First-principles data

| compound | space group | measured | method | energy of formation [eV/atom] |
|---|---|---|---|---|
| phosphorus oxynitride | P4_1 | PON (alloy, I-42d): formation enthalpy -371.7 kJ/mol (298 K, high-temperature solution calorimetry in sodium molybdate melt) | DFT (r2SCAN) | -1.3 |
| HfTiTaMo | F-43m | - | DFT (r2SCAN) | 0.1 |
| Al5Mn3N8 | P3m1 | - | DFT (r2SCAN) | -1.1 |
| NbO5W | P4/n | - | r2SCAN+U | -2.5 |
| N3NaZr2 | P-3m1 | - | hybrid DFT (HSE06) | -1.5 |
| B2F2O3Sr | P31m | - | rev-vdW-DF2 | -3.1 |
| CaSn2As2 | R-3m | - | DFT (r2SCAN) | -0.6 |
| MgNiP | F-43m | - | DFT (r2SCAN) | -0.5 |
| MgSb2Se4 | R-3m | - | DFT (r2SCAN) | -0.6 |
| Au2BiSbSr4 | P4/mmm | - | r2SCAN+rVV10 | -1.0 |
| CsHSb | C2/m | - | r2SCAN+rVV10 | -0.3 |
| BiGeTe2 | R-3m | - | r2SCAN+rVV10 | 0.0 |
| lithium aluminum disulfide | P-4m2 | - | DFT (r2SCAN) | -1.5 |
| Al3As3BeS | Pmn2_1 | - | HSEsol | -0.7 |
| As4CuGaGeSi | I-4 | - | hybrid DFT (HSE06) | -0.2 |
| Br4CsI4In5O12Te4 | P1 | - | DFT (r2SCAN) | -1.3 |
| Cr9O14 | R32 | - | r2SCAN+U | -2.3 |
| AgAuSb2Te2 | Cc | - | r2SCAN+rVV10 | -0.1 |
| InSb3O6 | I-42m | - | r2SCAN+rVV10 | -1.5 |
| AsMnNi | P4/nmm | - | DFT (r2SCAN) | -0.4 |
| Ca2La3GeAs2N | Cmcm | - | DFT (r2SCAN) | -1.4 |
| Au2S2Sn | P2_1/c | - | DFT (r2SCAN) | -0.1 |
| HgTl3 | Pm-3m | - | DFT (r2SCAN) | 0.0 |
| O4SeTi | C2/m | - | r2SCAN+D4 | -2.1 |
| As8CsHf4Te4Zr6 | P2/m | - | DFT (r2SCAN) | -1.2 |
| TeTi2 | P4/nmm | - | r2SCAN+D4 | -0.5 |
| HgPbSb | P-6m2 | - | r2SCAN+rVV10 | 0.1 |
| As2SeTh3 | Immm | - | r2SCAN+rVV10 | -1.7 |
| BOSc2 | Cmcm | - | DFT (r2SCAN) | -1.9 |
| Ag2NPdV2 | P-3m1 | - | DFT (r2SCAN) | -0.5 |
| wurtzite GaSb | P63mc | GaSb (F-43m): formation enthalpy -41.86 kJ/mol (298 K) | r2SCAN+rVV10 | -0.2 |
| O3PdZn2 | P4_2/mmc | - | DFT (r2SCAN) | -1.3 |